DFT results

Compound, Space group, System, Functional, Remark, Result, lab value
AgCuS, "Cmcm, #63", -, GGA-PBE, -, lowest optical phonon at the zone centre (negative if imaginary) 38.79 cm⁻¹, -
Pd₄Au₃Ag₂Cd₃, "P3̄m1, #164", -, PET-OMat-S (machine-learned potential), -, lowest optical phonon at the zone centre (negative if imaginary) 35.79 cm⁻¹, -
ordered W₀.₇₅Mo₀.₂₅S₂, "P6̄m2, #187", under uniaxial strain of +2.4% in the [0001] direction, PBE+D3(BJ), -, lowest optical phonon at the zone centre (negative if imaginary) 17.25 cm⁻¹; mean electronic relative permittivity 11.45, -
ZnI₂, -, nanosheet, PET-OMat-S (machine-learned potential), -, lowest optical phonon at the zone centre (negative if imaginary) 43.21 cm⁻¹, -
CsPtGe3, I4mm, -, PET-OMat-S (machine-learned potential), -, lowest optical phonon at the zone centre (negative if imaginary) 84.54 cm⁻¹, -
SrMgO₂, "P4/mmm, #123", -, MACE-MPA-0 (machine-learned potential), -, lowest optical phonon at the zone centre (negative if imaginary) -226.1 cm⁻¹, -
Rb₂CdSe₂O₆, "R3̄m, #166", -, GGA-PBEsol, -, lowest optical phonon at the zone centre (negative if imaginary) 51.00 cm⁻¹; mean electronic relative permittivity 3.292; long-wavelength refractive index (mean over directions) 1.815; birefringence (extraordinary less ordinary index) -0.193, -
NbPF, "Cmmm, #65", -, PET-MAD-S 1.6 (machine-learned potential), -, lowest optical phonon at the zone centre (negative if imaginary) 30.27 cm⁻¹, -
hexagonal La₂O₃, -, under uniaxial strain of +3% in the [112̄0] direction, GGA-PBE, -, lowest optical phonon at the zone centre (negative if imaginary) 101.2 cm⁻¹, -
W₂PtNi, "Pmmm, #47", "+1.5% (001) biaxial strain, out-of-plane dimension fixed", PET-OMat-S (machine-learned potential), -, lowest optical phonon at the zone centre (negative if imaginary) 66.89 cm⁻¹, -
SrCaRu₂O₆, "I4̄2m, #121", -, MACE-MPA-0 (machine-learned potential), -, lowest optical phonon at the zone centre (negative if imaginary) -123.2 cm⁻¹, -
B2 MgAg, "Pm3̄m, #221", under uniaxial strain of -1.5% in the [110] direction, PET-OMAD-S (machine-learned potential), -, lowest optical phonon at the zone centre (negative if imaginary) 206.6 cm⁻¹, -
TiMoN₂, "P6₃/mmc, #194", pressure: 16 GPa, GGA-PBEsol, -, lowest optical phonon at the zone centre (negative if imaginary) 143.5 cm⁻¹, -
TiWSi₄, "Amm2, #38", -, SevenNet-0 (machine-learned potential), -, lowest optical phonon at the zone centre (negative if imaginary) 112.7 cm⁻¹, -
Si, "C2/m, #12", "+1.6% (001) biaxial strain, out-of-plane dimension fixed", GGA-PBE, -, lowest optical phonon at the zone centre (negative if imaginary) 98.08 cm⁻¹, -
MoSi2-type Hf2Cu, I4/mmm, +2.4% uniaxial strain along [001], GGA-PBE, -, lowest optical phonon at the zone centre (negative if imaginary) 119.9 cm⁻¹, -
MoSSe, "P6̄m2, #187", "uniaxial strain ∥ [11̄00]: -2.4%, transverse dimensions constant", LDA, -, lowest optical phonon at the zone centre (negative if imaginary) 33.97 cm⁻¹, -
PdO2, I41/amd, -, MACE-MPA-0 (machine-learned potential), -, lowest optical phonon at the zone centre (negative if imaginary) 81.33 cm⁻¹, -
Cd3Zn3P4, P-42m, -, PET-OMat-S (machine-learned potential), -, lowest optical phonon at the zone centre (negative if imaginary) -52.94 cm⁻¹, -
Al₃AsSb₂, "P3m1, #156", -, PET-OMat-S (machine-learned potential), -, lowest optical phonon at the zone centre (negative if imaginary) 34.34 cm⁻¹, -
cubic CdF₂, -, -, r²SCAN, -, lowest optical phonon at the zone centre (negative if imaginary) 223.9 cm⁻¹; mean electronic relative permittivity 2.647; long-wavelength refractive index (mean over directions) 1.627; birefringence (extraordinary less ordinary index) 0.000, "electronic permittivity = 2.4 (fluorite), refractive index = 1.5726 (at 632.8 nm)"
RuCu₃, "Fm3̄m, #225", -, PET-OMat-S (machine-learned potential), -, lowest optical phonon at the zone centre (negative if imaginary) 161.0 cm⁻¹, -
marcasite-type FeP₂, -, -, r²SCAN, -, lowest optical phonon at the zone centre (negative if imaginary) 222.4 cm⁻¹, -
Sr2ZrNbO6, P4/mmm, -, SevenNet-0 (machine-learned potential), -, lowest optical phonon at the zone centre (negative if imaginary) -38.65 cm⁻¹, -
B2 ScAl, Pm-3m, -1.2% biaxial strain in the (001) plane, GGA-PBEsol, "doubtful: differences from other cells or methods may come from unequal k-meshes, smearings or other settings", lowest optical phonon at the zone centre (negative if imaginary) 291.8 cm⁻¹, -
ordered Ta₀.₅Nb₀.₅C, "P6̄m2, #187", ε_biax = -0.8% in the (0001) plane, LDA, -, lowest optical phonon at the zone centre (negative if imaginary) 211.6 cm⁻¹, -
ordered Rb₀.₆Na₀.₄Br, "I4/mmm, #139", constrained to the K₃Na₂Br₅ lattice, PET-MAD-S 1.6 (machine-learned potential), -, lowest optical phonon at the zone centre (negative if imaginary) 19.71 cm⁻¹, -
ZnPb₃O₄, "P4mm, #99", "uniaxial strain ∥ [100]: +1%, transverse dimensions constant", PBE+D3(BJ), -, lowest optical phonon at the zone centre (negative if imaginary) 27.64 cm⁻¹; mean electronic relative permittivity 6.290; long-wavelength refractive index (mean over directions) 2.508, -
IrCuAl, "P3m1, #156", -, PET-OMat-S (machine-learned potential), -, lowest optical phonon at the zone centre (negative if imaginary) 84.34 cm⁻¹, -
Al₆TeO₁₂, "R3̄, #148", -, PET-OMat-S+D3(BJ) (machine-learned potential), -, lowest optical phonon at the zone centre (negative if imaginary) 228.3 cm⁻¹, -
ScLuF₆, "P2/m, #10", -, SevenNet-l3i5 (machine-learned potential), -, lowest optical phonon at the zone centre (negative if imaginary) -69.24 cm⁻¹, -
CdZnF4, Cmmm, at 12 GPa, PBEsol+D3, -, lowest optical phonon at the zone centre (negative if imaginary) -118.5 cm⁻¹, -